We ran LDA on rhombohedral antimony triiodide in No. 148 (at 4 gigapascals) and found that its calculated VBM–CBM gap is 1.71 eV. In the lab, SbI3 (R-3) at ambient pressure shows a band gap of 2.1 eV (single crystal, 295 K, optical absorption).